At the vdW-DF2 level, MnP-type NiSi (Pnma) shows an atomic volume of 13.2 Å3/atom. In the lab, NiSi (Pnma) shows a volume of 12.09 Å³/atom (diffraction). At the r2SCAN level, ordered Ga₁.₅Al₀.₅NP (P1) shows an atomic volume of 15.3 Å3/atom. At the PBEsol level, Hf₂Mo₂C₃ (C2/m) shows an atomic volume of 12.5 Å3/atom. According to PET-OMAD-S (machine-learned potential), Mg₅AgSn₄ (P4/mmm) has an atomic volume of 22.0 Å3/atom. At the PBEsol level, FeCoPd₄Ni₁₀ (C2/m) shows an atomic volume of 11.7 Å3/atom. According to mBEEF, Cs₂K₂CdAs₂ (R3̄m) has an atomic volume of 44.5 Å3/atom. According to PBEsol, MgAg2GeSe4 (I-4) has an atomic volume of 25.2 Å3/atom. According to PET-OMat-S (machine-learned potential), Ir (R-3m) has an atomic volume of 14.6 Å3/atom. In experiments on Ir (Fm-3m), the volume is 14.15 Å³/atom (diffraction). According to HSE06, MgAl₂HfO₆ (R3) has an atomic volume of 9.7 Å3/atom. According to PBEsol, MgCuAgTiS4 (I-4) has an atomic volume of 20.5 Å3/atom. According to PBEsol, ordered Mg₀.₂₅Cd₀.₃₇₅Hg₀.₃₇₅Se₀.₂₅Te₀.₇₅ (P1) (remark: doubtful: it relaxed to a cell whose proportions differ from the given one's by over 8%) has an atomic volume of 32.6 Å3/atom. At the PBEsol level, Ga₂InP₂As (Pmm2) shows an atomic volume of 22.6 Å3/atom.